First-principles data

When CdHgZnS3 (space group P3m1) is calculated with Stillinger-Weber (force field), the volume is 23 Å3/atom.
When CaMgCuS3 (space group P-62m) is calculated with BLYP, the volume is 22 Å3/atom.
When Mg2Si2AsP3 (space group C2) is calculated with PET-OMat-S (machine-learned potential), the volume is 22 Å3/atom.
We ran PET-OMat-S (machine-learned potential) on Fe3NiSbAs7 (space group Pm) and found that its volume is 16 Å3/atom.
When PtCdAl4 (space group R-3m) is calculated with PET-OMat-S (machine-learned potential), the volume is 19 Å3/atom.
We ran GGA-PBEsol on In2GaAlSb4 (space group Pmm2) and found that its volume is 32 Å3/atom.
When CrFe4 (space group C2/m) is calculated with GGA-PBEsol, the volume is 11 Å3/atom.
When tolbachite (CuCl2) (space group C2/m) is calculated with SevenNet-0+D3(BJ) (machine-learned potential), the volume is 21 Å3/atom. When it is measured, the volume is 21.92 Å³/atom (diffraction).